Calculated properties

cubic SrNbF6 (Fm-3m, #225) by DFT (r2SCAN) → calculated band gap 0.67 eV
hexagonal Hf6Nb2Ni2Al9 (P-6m2, #187) by DFT (r2SCAN) → formation energy -0.48 eV/atom
monoclinic CsFe2O3(OH) (P21, #4) by DFT (PBE) → volume 18.1 Å³/atom
orthorhombic Sr2PbO4 (strontium orthoplumbate) (Pbam, #55) by DFT (r2SCAN) → volume 15.7 Å³/atom; vs experiment: volume 15.47 Å³/atom (diffraction)